{"formula": "YCo2P2", "sg": "Fmmm", "xc": "r²SCAN", "average volume per atom [Å3/atom]": 13.8}
{"formula": "zirconium trisulfide (ZrS3)", "sg": "P21/m", "case": "uniaxially strained by +3% along [010], zero transverse strain", "expt.": "unstrained ZrS3 (monoclinic ZrS3 type, P21/m): highest zone-centre phonon 527 cm⁻¹ (Raman spectroscopy)", "xc": "GFN1-xTB (tight binding)", "remark": "doubtful: it relaxed to a cell whose proportions differ from the given one's by over 8%; without LO-TO splitting", "highest phonon wavenumber at q = 0 (without LO–TO splitting) [1/cm]": 477}
{"formula": "CoFeSiTa", "sg": "F-43m", "xc": "GGA-PBEsol", "C12 [GPa]": 211.8, "C44 [GPa]": 106.7, "maximum local spin moment [μB]": 1.087, "ν (Hill average)": 0.349, "longitudinal sound speed in the polycrystalline material [km/s]": 5.761, "vt (polycrystal) [km/s]": 2.777}
{"formula": "CGe3", "sg": "P3m1", "xc": "r²SCAN", "average volume per atom [Å3/atom]": 17.1}